{"formula": "In3AlO6", "sg": "P-6m2", "xc": "G0W0+BSE", "index of refraction at 589 nm (excitons included)": 1.986}
{"formula": "BiGaO3", "sg": "Cm", "xc": "HSE06+BSE", "index of refraction at 589 nm (excitons included)": 2.393}
{"formula": "NaYO2", "sg": "P6_3/mmc", "xc": "HSE06+BSE", "index of refraction at 589 nm (excitons included)": 1.988}
{"formula": "CN", "sg": "Pnnm", "lab value": "CN (Pbca): refractive index = 1.462 (film, at 670 nm, 100 K, two-laser interferometry)", "xc": "HSE06+BSE", "index of refraction at 589 nm (excitons included)": 2.298}
{"formula": "anatase-type SnO2", "sg": "I41/amd", "lab value": "SnO2 (P42/mnm): refractive index = 2.04", "xc": "HSE06+BSE", "index of refraction at 589 nm (excitons included)": 2.000}
{"formula": "Ba2CN2O", "sg": "R-3m", "case": "on the lattice of Sr2CN2O", "xc": "HSE06+BSE", "index of refraction at 589 nm (excitons included)": 2.022}
{"formula": "GaAl2N3", "sg": "Immm", "case": "+1.5% biaxial strain in the (010) plane", "lab value": "GaAl2N3 (alloy, P63mc): refractive index = 2.174 (film, in the basal plane, prism coupling at 632.8 nm)", "xc": "G0W0+BSE", "index of refraction at 589 nm (excitons included)": 2.398}
{"formula": "zinc-blende BeSe", "sg": "F-43m", "xc": "HSE06+BSE", "index of refraction at 589 nm (excitons included)": 2.608}
{"formula": "MgZnO2", "sg": "P4/mmm", "xc": "HSE06+BSE", "index of refraction at 589 nm (excitons included)": 2.022}
{"formula": "CsMgAgTe2", "sg": "Cmme", "xc": "HSE06+BSE", "index of refraction at 589 nm (excitons included)": 2.632}
{"formula": "LaPbSbO6", "sg": "P312", "case": "-1% biaxial strain in the (11-20) plane", "xc": "HSE06+BSE", "index of refraction at 589 nm (excitons included)": 2.097}
{"formula": "MgO", "sg": "Pm-3m", "lab value": "MgO (Fm-3m): refractive index = 1.74 (mean index)", "xc": "HSE06+BSE", "index of refraction at 589 nm (excitons included)": 1.962}